Calculated properties

| Crystal | Space group | Case | experiment | Theory | Remark | Mean atomic volume [Å^3/atom] |
|---|---|---|---|---|---|---|
| Cu2AgZn | P4/mmm | - | - | HSE03 | - | 14.0 |
| PtSbTe | Pmn2$_1$ | - | - | r²SCAN | - | 25.1 |
| Pb4HgSTe4 | R-3m | - | - | r²SCAN | - | 31.8 |
| Ti$_2$VPd$_3$Ge$_3$ | Amm2 | - | - | r²SCAN | not the ground state; doubtful | 15.2 |
| Y$_3$Cd$_2$Ag | P4/mmm | - | - | MS-PBEl | - | 25.5 |
| Ti$_2$Al | I4/mcm | - | - | r²SCAN | - | 17.0 |
| TiRhPdAg | Pmmm | - | - | GGA-PBEsol | - | 14.7 |
| Hf$_2$WAl$_3$ | R-3m | uniaxial [0001] strain of -1.5% | - | PET-OMAD-S (machine-learned potential) | - | 17.0 |
| CuAu2NiIn | P3m1 | - | - | GGA-PBEsol | - | 17.0 |
| Be$_2$PN$_3$ | Cmc2$_1$ | under an applied pressure of 10 GPa | - | optPBE-vdW | - | 7.7 |
| ordered Cs$_{0.5}$Rb$_{2.5}$AuBr$_2$ | C2/m | (001) biaxial strain, ε = -1% | - | BEEF-vdW | - | 46.5 |
| ordered BiSeI$_{0.75}$Cl$_{0.25}$ | Cm | - | - | rVV10 | - | 34.4 |
| RuPtRhAl3 | Amm2 | - | - | HISS+SOC | - | 13.9 |
| WO$_3$ | Pbcm | - | WO3 (P21/c): volume 13.22 Å³/atom (diffraction) | HSE12 | - | 13.8 |
| LaYBi2 | R-3m | +0.5% biaxial strain in the (10-10) plane | - | MACE-MPA-0 (machine-learned potential) | - | 34.6 |
| BaZnIn | C2/m | - | - | r2SCAN+SOC | - | 29.3 |
| LaPdAl | P-6m2 | - | - | r²SCAN | - | 23.7 |
| Pb$_2$NH | P-3m1 | - | - | rVV10 | - | 18.4 |
| Ba3Ga2WO9 | P-3m1 | - | - | PET-OMat-S+D3(BJ) (machine-learned potential) | - | 13.3 |
| SrMgTiPt$_2$ | I-4m2 | - | - | r²SCAN | - | 21.1 |
| Y$_2$CoCuC | P4/mmm | - | - | rSCAN | - | 17.4 |
| YNb$_2$Al$_4$ | I4/mmm | - | - | TPSS | - | 18.4 |
| MoSiGe | P3212 | - | - | HSE | - | 14.0 |
| PtAu$_2$ | C2/m | uniaxial [100] strain of +2.4% | - | HSEsol | - | 16.2 |